Calculated properties

Compound; Space group; Case; Method; Remark; Result; measured
AlScYN₃; P3m1; -; PW91; -; "computed widest band gap in the vicinity of the Fermi level 0.399 eV; computed occupied-unoccupied gap 0.399 eV"; -
CuMgO₂; P2₁/m; substitutional nitrogen on the oxygen site (site 4 of 4), N doping level: 6.25%; HSE; doubtful: a missing or small moment may come from starting with too little spin, or none; "computed widest band gap in the vicinity of the Fermi level 1.406 eV; computed occupied-unoccupied gap 1.406 eV; net magnetic moment of the simulation cell (spin only) 1 μ_B; maximum local spin moment 0.824 μ_B"; -
MoSSe; P3̄m1; -; GFN1-xTB (tight binding); doubtful: it relaxed to a cell whose proportions differ from the given one's by over 8%; "computed widest band gap in the vicinity of the Fermi level 0.977 eV; computed occupied-unoccupied gap 0.977 eV"; MoSSe (P3m1): optical gap = 1.68 eV (film, 1 layer, photoluminescence)
rhombohedral Ca₃SiO₅; -; -; revPBE+D3(BJ); -; "computed widest band gap in the vicinity of the Fermi level 3.476 eV; computed occupied-unoccupied gap 3.476 eV"; -
fluorite SrF₂; -; neutral fluorine-site vacancy, calculated in a cell of 24 atoms; LDA; -; "computed widest band gap in the vicinity of the Fermi level 5.581 eV; computed occupied-unoccupied gap 0.135 eV"; -
CrOCl; Pmmn; neutral oxygen-site vacancy, calculated in a cell of 24 atoms; rev-vdW-DF2; -; "computed widest band gap in the vicinity of the Fermi level 0.498 eV; computed occupied-unoccupied gap 0.498 eV"; undoped CrOCl (Pmmn): band gap = 2.8 eV (bulk)
sellaite (MgF₂); -; -; HSE; -; "computed widest band gap in the vicinity of the Fermi level 9.401 eV; computed occupied-unoccupied gap 9.401 eV"; band gap = 12.4 eV (reflectance)
rock-salt CaSe; Fm-3m; -; PW91; -; "computed widest band gap in the vicinity of the Fermi level 2.094 eV; computed occupied-unoccupied gap 2.094 eV"; band gap = 3.85 eV (NaCl structure, 2 K, indirect, X-Gamma)
Ge3Si3N8; R3; O substituting for N (next to 3 Ge), 1 in 16; PBE+D3(BJ); -; "computed widest band gap in the vicinity of the Fermi level 2.013 eV; computed occupied-unoccupied gap 0.000 eV"; -
InAl2N3; Cm; -; HSE06@PBE; -; "computed widest band gap in the vicinity of the Fermi level 2.791 eV; computed occupied-unoccupied gap 2.791 eV"; -
SnSi2Ge3; Cm; -; r²SCAN; -; "computed widest band gap in the vicinity of the Fermi level 0.503 eV; computed occupied-unoccupied gap 0.503 eV"; -
BiSb₃Se₃Te₃; Cm; -; PBEsol+D3(BJ); -; "computed widest band gap in the vicinity of the Fermi level 0.218 eV; computed occupied-unoccupied gap 0.218 eV"; -
cooperite (PtS); -; substitutional chlorine on the sulfur site, 1 in every 16 substituted; rSCAN; -; "computed widest band gap in the vicinity of the Fermi level 0.531 eV; computed occupied-unoccupied gap 0.000 eV"; PtS (tetragonal, B17, P42/mmc): band gap = 0.64 eV (polycrystal, thermal gap, p-type)
AlGaO₃; R32; -; GGA-PBE; -; "computed widest band gap in the vicinity of the Fermi level 4.109 eV; computed occupied-unoccupied gap 4.109 eV"; AlGaO3 (alloy, R-3c): band gap = 6.45 eV (film, XPS energy-loss onset)
Ge₂SiN₄; Cc; -; HSE; -; "computed widest band gap in the vicinity of the Fermi level 4.039 eV; computed occupied-unoccupied gap 4.039 eV"; -
GaInPAs; C222; biaxially strained by -2.4% in the ordered crystal's own (110) plane; r²SCAN; -; "computed widest band gap in the vicinity of the Fermi level 0.905 eV; computed occupied-unoccupied gap 0.905 eV"; -
GaAlIn₂N₄; Pm; neutral antisite aluminum on the indium sublattice (site 2 of 2), calculated in a cell of 32 atoms; HSE06@PBE; -; "computed widest band gap in the vicinity of the Fermi level 1.878 eV; computed occupied-unoccupied gap 1.878 eV"; -
GeSb₂Te₄; -; nanosheet; GGA-PBEsol; -; "computed widest band gap in the vicinity of the Fermi level 0.246 eV; computed occupied-unoccupied gap 0.246 eV"; -
MgO; -; -; GGA-PBEsol; -; "computed widest band gap in the vicinity of the Fermi level 4.650 eV; computed occupied-unoccupied gap 4.650 eV"; band gap = 8.0 eV (NaCl type)
MgCd2ZnO4; P3m1; neutral Zn vacancy, 32-atom cell; HSE; -; "computed widest band gap in the vicinity of the Fermi level 0.704 eV; computed occupied-unoccupied gap 0.433 eV; net magnetic moment of the simulation cell (spin only) 2 μ_B; maximum local spin moment 0.466 μ_B"; -
LiCuO; C2/m; neutral Cu vacancy (5-fold site), 24-atom cell; HSE; -; "computed widest band gap in the vicinity of the Fermi level 1.940 eV; computed occupied-unoccupied gap 0.000 eV; net magnetic moment of the simulation cell (spin only) 0.999 μ_B; maximum local spin moment 0.243 μ_B"; -
MoSnCdO₆; P312; -; GGA-PBE; -; "computed widest band gap in the vicinity of the Fermi level 1.859 eV; computed occupied-unoccupied gap 1.859 eV"; -
TiZrHf₂O₈; I4̄; neutral hydrogen in an interstitial position, calculated in a cell of 24 atoms; HSE; doubtful; "computed widest band gap in the vicinity of the Fermi level 3.558 eV; net magnetic moment of the simulation cell (spin only) 1 μ_B; maximum local spin moment 0.889 μ_B"; -
SnPb₂S₃; P3̄m1; -; mBJ; -; "computed widest band gap in the vicinity of the Fermi level 0.544 eV; computed occupied-unoccupied gap 0.544 eV"; -
zinc-blende GaN; F-43m; -; HSE06@PBE; -; "computed widest band gap in the vicinity of the Fermi level 3.028 eV; computed occupied-unoccupied gap 3.028 eV"; band gap = 3.28 eV (zincblende, 0 K)
Sr₂NBr; R3̄m; substitutional carbon on the nitrogen site, 1 in every 7 substituted; GGA-PBE; doubtful; computed widest band gap in the vicinity of the Fermi level 0.788 eV; -
ZrSiO₄; Imm2; -; r²SCAN; -; "computed widest band gap in the vicinity of the Fermi level 5.466 eV; computed occupied-unoccupied gap 5.466 eV"; ZrSiO4 (I41/amd): band gap = 7.1 eV (estimate from synchrotron-excited luminescence spectra)
Si₂CO₆; C2; -; HSE06@PBE; -; "computed widest band gap in the vicinity of the Fermi level 8.444 eV; computed occupied-unoccupied gap 8.444 eV"; -
AlGaAs₂; P1; neutral antisite gallium on the aluminum sublattice (site 1 of 2), calculated in a cell of 36 atoms; HSE; -; "computed widest band gap in the vicinity of the Fermi level 1.765 eV; computed occupied-unoccupied gap 1.765 eV"; -
GeSi₂N₄; P2₁/m; substitutional carbon on the nitrogen site (site 3 of 4), 1 in every 16 substituted; HSE06@PBE; -; "computed widest band gap in the vicinity of the Fermi level 2.742 eV; computed occupied-unoccupied gap 1.948 eV; net magnetic moment of the simulation cell (spin only) 1 μ_B; maximum local spin moment 0.237 μ_B"; -
Al₂InSc₂N₅; R3̄m; neutral nitrogen-site vacancy (next to 3 Al and 3 Sc), calculated in a cell of 40 atoms; GGA-PBEsol; -; "computed widest band gap in the vicinity of the Fermi level 0.736 eV; computed occupied-unoccupied gap 0.000 eV"; -
AlGaN₂; P3m1; substitutional zinc on the aluminum site (site 2 of 3), Zn doping level: 8.33%; LDA; doubtful: the moment doesn't fit the electron count, so bands are partly filled on this k-mesh; "computed widest band gap in the vicinity of the Fermi level 2.322 eV; computed occupied-unoccupied gap 0.000 eV"; -